[DFT-HSE06] rhombohedral NbLiO₃ (No. 161), (0001) in-plane biaxial strain of +1%, no out-of-plane cell relaxation: theoretical electronic band gap = 5.0 eV; vs measured: unstrained NbLiO3 (R3c): optical gap = 3.83 eV (optical absorption)
[DFT-HSE06] ordered Mg₀.₈Zn₀.₂Se (No. 119): theoretical electronic band gap = 3.3 eV